Within BEEF-vdW, Pb2NiF6 (P-3) is found to have a net moment of 0.2 μB/atom.

Within DFT (LDA), infinite-layer SrCuO2 (under biaxial strain of +1.6% in the (001) plane, other dimensions fixed) (remark: without LO-TO splitting) is found to have a top optical phonon of 486 cm-1. Experimentally, unstrained SrCuO2 (Cmcm) has a highest zone-centre phonon of 580 cm⁻¹ (single crystal, polarized far-infrared reflectivity fit).

Within PBEsol+D3(BJ), MgCdHg3S5 (R3m) (-1.5% isotropic strain within the (10-10) plane) is found to have a volume of 24 Å³/atom.

Within r2SCAN+D3(BJ), AlClIBr (P1) is found to have an energy of formation of -1.4 eV/atom.

Within MACE-MPA-0 (machine-learned potential), ScTl2InCl6 (R3) is found to have a volume of 34 Å³/atom.

Hg3Zn2Al (Cmmm) was studied in DFT-PBEsol, where its calculated band gap equals 0.0 eV.

Within MEAM (force field), V5Ni (P2/m) (+0.5% isotropic strain within the (001) plane) is found to have a lowest optical phonon at the zone centre (negative if imaginary) of 118.2 cm⁻¹.

Within MS1, ZrMnPt (P4/nmm) (remark: not the ground state) is found to have a volume of 18 Å³/atom.

Within DFT-PBEsol, In2Al3As2Sb3 (R3m) (-1.5% isotropic strain within the (0001) plane) is found to have an energy relative to the unstrained cell of 4.789 meV/atom and a mean in-plane stress, positive in tension of -1.816 GPa.

CoPd3 (P4/mmm) (+1% isotropic strain within the (001) plane) was studied in MEAM (force field), where its energy relative to the unstrained cell equals 2.106 meV/atom and its mean in-plane stress, positive in tension equals 2.369 GPa.

Within WC, Rb3GaH6 (Fm-3m) is found to have an energy of formation of -0.1 eV/atom.

Within SevenNet-l3i5+D3(BJ) (machine-learned potential), calcium indium oxide (Fd-3m) is found to have a shear modulus (Hill average) of 35.26 GPa, a Young's modulus (Hill average) of 96.43 GPa, an elastic constant C11 of 147.6 GPa, an elastic constant C12 of 107.8 GPa, an elastic constant C44 of 51.67 GPa and a Poisson's ratio (Hill average) of 0.367.

Within DFT-r2SCAN, Ba4Mg (I4/m) (remark: without LO-TO splitting) is found to have a top optical phonon of 159 cm-1.

ordered Ga0.5Al0.5N (P4/mmm) (at p = 12 GPa) was studied in WC (remark: without LO-TO splitting), where its top optical phonon equals 704 cm-1.

CdTiO3 (Cmc21) was studied in DFT-r2SCAN, where its lowest optical phonon at the zone centre (negative if imaginary) equals -102.1 cm⁻¹, its mean electronic relative permittivity equals 5.969 and its long-wavelength refractive index (mean over directions) equals 2.443.

Zr2TiN (Immm) was studied in PET-MAD-S 1.6 (machine-learned potential), where its shear modulus (Hill average) equals 76.54 GPa, its Young's modulus (Hill average) equals 189.8 GPa, its Poisson's ratio (Hill average) equals 0.240, its longitudinal speed of sound in a polycrystal equals 6.135 km/s, its transverse speed of sound in a polycrystal equals 3.589 km/s and its elastic Debye temperature equals 460.2 K.

Within PET-MAD-S 1.6 (machine-learned potential), aluminium antimonide (uniaxially strained by +1% along [110]) is found to have a volume of 30 Å³/atom. Experiment gives unstrained AlSb (F-43m) a volume of 28.86 Å³/atom (diffraction).

Within DFT-r2SCAN, InGa2P3 (Cmc21) is found to have a volume of 22 Å³/atom.

Na4AuBr2Cl (P2/m) was studied in DFT (LDA), where its energy of formation equals -1.4 eV/atom.

Within DFT-PBEsol, ScPt2Sn (P63/mmc) is found to have an elastic constant C33 of 227.0 GPa, an elastic constant C44 of 37.57 GPa, a Poisson's ratio (Hill average) of 0.363, a longitudinal speed of sound in a polycrystal of 4.244 km/s, a transverse speed of sound in a polycrystal of 1.969 km/s and an elastic Debye temperature of 250.4 K.

Ag2HgGeSe2Te2 (Fmm2) (uniaxially strained by -1.5% along [100]) was studied in DFT (LDA), where its energy relative to the unstrained cell equals 0.761 meV/atom and its uniaxial stress, positive in tension equals -0.578 GPa.

Within DFT-r2SCAN, MgSn5 (P-62m) (+0.75% uniaxial strain along [0001]) is found to have a density of states within about 0.2 eV of the Fermi level of 0.479 states/eV per atom, an energy relative to the unstrained cell of 0.351 meV/atom and a uniaxial stress, positive in tension of 0.549 GPa.

Within vdW-DF2, NiLa3O (Pm-3m) is found to have an energy of formation of -1.2 eV/atom.

Within HISS, Ti3NiRh2 (P4/mmm) is found to have a volume of 14 Å³/atom.

hcp gold (P63/mmc) was studied in HISS, where its lowest optical phonon at the zone centre (negative if imaginary) equals 49.93 cm⁻¹.

ZnPt2Ga (I4/mmm) was studied in DFT-PBEsol, where its volume equals 14 Å³/atom.

Within DFT (LDA), ZrCuGeSi (P4/nmm) is found to have a volume of 15 Å³/atom.

CaAgMgSi2 (I-4m2) was studied in DFT-PBEsol, where its density of states within about 0.2 eV of the Fermi level equals 0.191 states/eV per atom, its shear modulus (Hill average) equals 47.30 GPa, its Young's modulus (Hill average) equals 116.2 GPa, its elastic constant C11 equals 124.0 GPa, its elastic constant C12 equals 36.76 GPa and its elastic constant C13 equals 41.76 GPa.

Within SCAN, GaAl2N2As (P21) (remark: doubtful: it includes the strain energy of another functional's geometry) is found to have an energy of formation of -0.9 eV/atom.

TiAuGa2 (P4/mmm) was studied in r2SCAN+rVV10, where its density of states within about 0.2 eV of the Fermi level equals 0.451 states/eV per atom and its mean Fermi velocity equals 5.250 10⁵ m/s.

Ba2Tl2O5 (Ima2) (+2.4% isotropic strain within the (001) plane) was studied in N12, where its lowest optical phonon at the zone centre (negative if imaginary) equals -270.1 cm⁻¹.

Within PET-OMat-S (machine-learned potential), B6P2AsSb3 (P3m1) (remark: without LO-TO splitting) is found to have a top optical phonon of 731 cm-1.